DFT results

NbBiSr2O6 [Pmm2]; DFT (PBEsol); theoretical density 5.718 g/cm3; average nearest-neighbour interatomic distance 2.084 Å; a-axis lattice constant 3.977 Å; unit cell dimension b 7.819 Å; lattice parameter c 5.353 Å; avg. NN distance at the Sr site (8 neighbors) 2.758 Å
VWSeTe3 [P3m1], +1.2% biaxial strain in the (0001) plane; rev-vdW-DF2; out-of-plane strain ε⊥ for the (0001) orientation -0.629 %
AlGa5In2P8 [P3m1], +1% uniaxial strain along [1-100]; DFT (PBEsol); strain energy per atom 0.739 meV per atom; uniaxial tensile stress (negative in compression) 1.182 GPa
W2Se3Te, sheet, +1.6% biaxial strain in its plane; DFT (PBE) (remark: doubtful); valence band maximum below the vacuum level 4.84 eV
paraelectric lithium niobate [R-3c]; DFT (PBEsol); theoretical minimum direct band gap 2.408 eV [experimental value: LiNbO3 (R3c): smallest direct gap 4.12 eV (optical absorption)]
Ca2ZrTiO6 [P4/mmm]; rigid-ion Morse (force field); isotropic shear modulus μ (Hill approximation) 101.4 GPa; VRH Young's modulus 256.2 GPa; second-order elastic constant C11 372.3 GPa; second-order elastic constant C12 80.07 GPa; second-order elastic constant C13 87.52 GPa; second-order elastic constant C33 370.4 GPa
Ga2InYO6 [Cm], -2.4% uniaxial strain along [100]; PET-OMAD-S (machine-learned potential); strain energy per atom 2.441 meV per atom; uniaxial tensile stress (negative in compression) -2.584 GPa
BiSbTe3, two-dimensional structure; HSE06@PBE; theoretical minimum direct band gap 1.337 eV
Sr2RuNbO6 [P4/mbm]; DFT (PBE); electronic density of states near the Fermi level (within about 0.4 eV) 0.279 states/eV per atom; spin polarization near the Fermi level -40.77 %; maximum site-projected spin moment 0.668 μ_B
Cd2SnS3 [P-3m1]; WC; volume per atom 20.9 Å3/atom
Ge3Sn [P63mc]; PET-OMat-S (machine-learned potential); heat of formation 0.04 eV/atom
Cu5Ca [P6/mmm]; CHGNet 0.3.0 (machine-learned potential); bulk modulus 86 GPa
Sb2FeAlO6 [C2/m]; DFT (PBE) (remark: doubtful: it includes the strain energy of another functional's geometry); heat of formation -1.40 eV/atom
VNbTi2O8 [Pmmm]; DFT (PBE); net magnetic moment μ 0.14 μB/atom
LiGa3 [Pm-3m]; PW91; theoretical bandgap energy 0.00 eV
lithium niobite (LiNbO2), +3% biaxial strain in the (0001) plane; GW (G₀W₀@PBEsol); theoretical bandgap energy 2.12 eV
SnSi3 [R3m], +0.5% uniaxial strain along [11-20]; DFT (PBEsol); strain energy per atom 0.217 meV per atom; uniaxial tensile stress (negative in compression) 0.592 GPa
SnCdO2 [P4/nmm], at 2 GPa; rev-vdW-DF2; directionally averaged hole effective mass (harmonic mean) 0.764 m_e
GaRuLa2O6 [I4/m]; DFT (r2SCAN); volume per atom 12.1 Å3/atom
BST50 [P4/mmm], at 12 GPa; DFT (LDA); a-axis lattice constant 3.838 Å; lattice parameter c 7.669 Å; theoretical density 6.123 g/cm3; average nearest-neighbour interatomic distance 2.066 Å; avg. NN distance at the Ti site (6 neighbors) 1.919 Å
gallium phosphide, on the lattice of InP; DFT (r2SCAN); theoretical minimum direct band gap 0.361 eV [experimental value: unstrained GaP (zincblende, F-43m): smallest direct gap 2.78 eV (300 K, at zone centre)]
W2Ta2S5Se3 [Cm], +1.5% biaxial strain in the (100) plane; PBE+D3(BJ); volume per atom 19.5 Å3/atom
scandium aluminate [R32]; DFT (PBE); heat of formation -3.17 eV/atom
ScLiCs2Cl6 [R-3m]; MACE-MPA-0 (machine-learned potential); heat of formation -2.19 eV/atom